Calculated properties

Ag1 Br2 I1 in C2/m, #12 / r2SCAN+rVV10 / cell volume per atom 30.3 A^3/atom
C16H24B2P2 in P-1, #2 / r2SCAN+rVV10 / cell volume per atom 9.3 A^3/atom [experiment: volume = 9.55 Å³/atom (99 K, diffraction)]
Fe3 Mg2 P1 in R-3m, #166 / r²SCAN / cell volume per atom 13.6 A^3/atom
Ta2Ni5 in Ibam / r²SCAN / cell volume per atom 12.4 A^3/atom
Ba8Rh2N in C2/m / r2SCAN+rVV10 / cell volume per atom 41.4 A^3/atom
Hf2 Rb1 Se4 in C2/m, #12 / r2SCAN+rVV10 / cell volume per atom 29.3 A^3/atom
AgInMo2O8 in C2 / r²SCAN / cell volume per atom 13.1 A^3/atom
Ca2 La2 Rh3 in R-3m, #166 / r²SCAN / cell volume per atom 24.3 A^3/atom
AgInGa4 in C2/m / r²SCAN / cell volume per atom 19.5 A^3/atom
Mg1 Si23 in Pm-3n, #223 / r²SCAN / cell volume per atom 22.1 A^3/atom
Au2 Ir1 Mg8 in C2/m, #12 / r²SCAN / cell volume per atom 18.9 A^3/atom
Cu1 F8 Na2 Rh1 in C2/m, #12 / r2SCAN+U / cell volume per atom 13.2 A^3/atom
Al1 F5 Na2 in Cmcm, #63 / r²SCAN / cell volume per atom 13.5 A^3/atom
F6 Pd1 Ta1 in I4/mmm, #139 / r²SCAN / cell volume per atom 20.1 A^3/atom
NaCdMnCl5 in C2/c / r2SCAN+U+rVV10 / cell volume per atom 25.5 A^3/atom
In3 Se1 in Imma, #74 / r2SCAN+rVV10 / cell volume per atom 26.4 A^3/atom
Bi1 C2 Ni1 Sc4 in P-6m2, #187 / r²SCAN / cell volume per atom 17.0 A^3/atom
Ag2 Al1 Zn1 in Imm2, #44 / r²SCAN / cell volume per atom 15.8 A^3/atom
Mg5 Ni1 Pd6 in Immm, #71 / r²SCAN / cell volume per atom 15.1 A^3/atom
In5Se6 in C2/m / r2SCAN+rVV10 / cell volume per atom 25.1 A^3/atom
Ti2MnRu in P4/mmm / r²SCAN / cell volume per atom 14.0 A^3/atom
Ce2 Li1 Na3 S6 in C2/m, #12 / r²SCAN / cell volume per atom 22.8 A^3/atom
Au1 Li3 Mg2 O6 in C2/m, #12 / r²SCAN / cell volume per atom 9.4 A^3/atom
RbNaTcCl6 in P-31c / r2SCAN+rVV10 / cell volume per atom 30.0 A^3/atom
Nb1 Rh5 Zr2 in Pbam, #55 / r²SCAN / cell volume per atom 16.1 A^3/atom
Au1 Ce1 Cs1 Se3 in Cmcm, #63 / r2SCAN+rVV10 / cell volume per atom 29.9 A^3/atom
NiHfTe in Cmcm / r2SCAN+rVV10 / cell volume per atom 21.1 A^3/atom
Sc6Rh2O in P21/c / r²SCAN / cell volume per atom 18.3 A^3/atom
Rb2KNpCl8 in P2/m / r2SCAN+rVV10 / cell volume per atom 32.9 A^3/atom
ordered GeI0.5Br1.5 in C2/m, #12 / r2SCAN+rVV10 / cell volume per atom 31.5 A^3/atom
Cr2 Ni1 Rh2 in C2/m, #12 / r²SCAN / cell volume per atom 12.9 A^3/atom
RaTa6O16 in Amm2 / r²SCAN / cell volume per atom 13.3 A^3/atom